Computed values

| Compound | Space group | Case | Theory | Remark | Result | experimental value |
|---|---|---|---|---|---|---|
| tetragonal HfZr2TiSi4O16 | P-4m2 | - | DFT (r2SCAN) | doubtful | me* 3.38 mₑ | - |
| Zr5NbPt2 | P-4m2 | - | hybrid DFT (HSE06) | doubtful: it includes the strain energy of another functional's geometry | E_f -0.6 eV/atom | - |
| tetragonal Sc4RuAg3 | P4/mmm | - | r²SCAN+rVV10 | - | density of states within about 0.2 eV of the Fermi energy 0.674 states/eV per atom | - |
| tetragonal Cu3Ge | I4/mmm | (100) slab, 3.7 Å thick film | DFT-PBEsol | - | density of states within about 0.2 eV of the Fermi energy 0.372 states/eV per atom | - |
| rhombohedral BaSrPtGe | R3m | (11-20) slab, 11.0 Å thick film | HSE12s | - | calculated VBM–CBM gap 0.0 eV | - |
| trigonal ZrOsAs | P31m | - | r²SCAN+SOC | - | density of states within about 0.4 eV of the Fermi energy 0.456 states/eV per atom | - |
| rhombohedral Co2NiAl | R3m | (11-20) slab, 5.1 Å thick film | PET-OMat-S (machine-learned potential) | - | surface energy 1.9 J/m² | - |
| TaPt12In3 | P4/mmm | Ge substituting for In (site 1 of 2), 1 in 6 | r²SCAN+SOC | doubtful: it includes the strain energy of another functional's geometry | ΔE_sub 0.9 eV | - |
| monoclinic Ca2LaTaO6 | C2/m | (010) slab, 11.7 Å thick film | HISS | - | calculated smallest direct gap 4.764 eV | - |
| CeCr4Mn3O12 | Im-3 | neutral Cr vacancy, 40-atom cell, from the pure elements | DFT (r2SCAN) | not the ground state; doubtful: it includes the strain energy of another functional's geometry | energy of formation 5.0 eV | - |
| Y2Pt4InAl | - | (10-10) slab, around 8 angstroms thick, outermost platinum swapped out for silver | MS0 | - | density of states within about 0.2 eV of the Fermi energy 0.559 states/eV per atom | - |
| orthorhombic Au2SnBi | Pmmn | - | HISS+SOC | - | density of states within about 0.2 eV of the Fermi energy 0.344 states/eV per atom | - |
| monoclinic AgSn2As3 | Cc | (010) slab, 12.8 Å thick film | HISS | - | electron affinity 4.6 eV | - |
| trigonal Ta4W5 | P-3m1 | (10-10) slab, 3.9 Å thick film | hybrid DFT (HSE06) | doubtful | density of states within about 0.2 eV of the Fermi energy 0.675 states/eV per atom | - |
| tetragonal CoGaGe | P4/nmm | (100) slab, 3.9 Å thick film | DFT-PBEsol | - | surface energy 1.5 J/m² | - |
| Ca2Pt4GaSi3 | P-4m2 | neutral H interstitial, 40-atom cell, from the pure elements | DFT-PBEsol | - | energy of formation 0.2 eV | - |
| tetragonal RuCo8 | I4/mmm | - | TM | - | magnetic moment 1.6 μ_B/atom | - |
| rhombohedral In3Ga2P2Sb3 | R3m | (11-20) slab, 4.3 Å thick film | DFT (r2SCAN) | - | ⟨dNN⟩ 2.537 Å; slab thickness d between the centres of the outermost atoms 3.214 Å; shortest interatomic distance d_min 2.291 Å | - |
| cubic LiMgN | F-43m | (110) slab, 5.3 Å thick film | DFT (LDA) | - | electron affinity 3.4 eV | - |
| rhombohedral Ti4VAl2C3 | R-3m | Cl(C) center (next to 3 Ti and 3 V), 1 out of 12 | r²SCAN+D3(BJ)-ATM | - | density of states within about 0.4 eV of the Fermi energy 0.429 states/eV per atom | - |
| monoclinic Ga3AlN3P | Pm | Si(Ga) center (site 1 of 3), 1 out of 12 | DFT (r2SCAN) | - | ΔE_sub 0.7 eV | - |
| cubic PtPdNi4 | F-43m | neutral H(i) center, 24 atoms/cell | r²SCAN+rVV10 | - | density of states within about 0.4 eV of the Fermi energy 1.274 states/eV per atom; spin polarization ratio near the Fermi energy -71.98 %; total magnetic moment per cell 12.46 μ_B; highest spin moment of any atom 0.780 μ_B | - |
| monoclinic MoWS2Se2 | P2/m | - | GLLB-SC | - | calculated VBM–CBM gap 1.5 eV | MoWS2Se2 (alloy, P63/mmc): optical gap 1.74 eV (nanostructure, UV-Vis absorbance) |
| orthorhombic WP2 | - | Ag(W) center, 25% Ag doping | DFT-PBEsol | doubtful: the average over energy may be far from the value at the Fermi level itself, and can even change the other way | density of states within about 0.4 eV of the Fermi energy 0.288 states/eV per atom | - |
| tetragonal Sc5In2Al | I4/mmm | (100) slab, 8.9 Å thick film | DFT (LDA) | doubtful: it includes the strain energy of another functional's geometry | surface energy 1.4 J/m² | - |
| SrNiCuSi | P-6m2 | (11-20) surface, 6.1 Å film | hybrid DFT (HSE06) | - | work function φ 3.2 eV | - |
| Ta8Nb | I4/mmm | (110) surface, 7.0 Å film | mBEEF | - | work function φ 4.8 eV | - |
| ScGe2 | Cmcm | (001) surface, 3.8 Å film | MACE-MPA-0 (machine-learned potential) | - | surface energy 1.0 J/m² | - |
| TiCo2Ni | P4/mmm | neutral Co-on-Ni antisite, 32-atom cell | r²SCAN+rVV10 | doubtful | density of states within about 0.4 eV of the Fermi energy 0.578 states/eV per atom; spin polarization ratio near the Fermi energy -84.14 %; total magnetic moment per cell 15.33 μ_B; highest spin moment of any atom 1.374 μ_B | - |
| orthorhombic V4NiGa | Cmmm | (100) slab, 5.9 Å thick film | SevenNet-0 (machine-learned potential) | - | surface energy 2.4 J/m² | - |
| orthorhombic CsRbAu2 | Amm2 | - | DFT-PBEsol | without LO-TO splitting | highest-frequency Γ mode without LO–TO splitting 108 cm-1 | - |
| Sc2SeS | P63/mmc | neutral S vacancy, 32-atom cell, from the pure elements | hybrid DFT (HSE06) | doubtful: it includes the strain energy of another functional's geometry | energy of formation 4.7 eV | - |